Calculated properties

cubic MgCl2 [Fm-3m]; PET-MAD-S 1.6+D3(BJ) (machine-learned potential); atomic volume 20.7 Å³ per atom; vs observed: MgCl2 (P-3m1): volume = 22.68 Å³/atom (diffraction)